Calculated properties

Crystal & Symmetry & Theory & Atomic volume [Å³ per atom] & lab value \\
\hline
4H-barium manganite & P6_3/mmc & HSE06 & 12.6 & BaMnO3 (R-3m): volume = 12.93 Å³/atom (diffraction) \\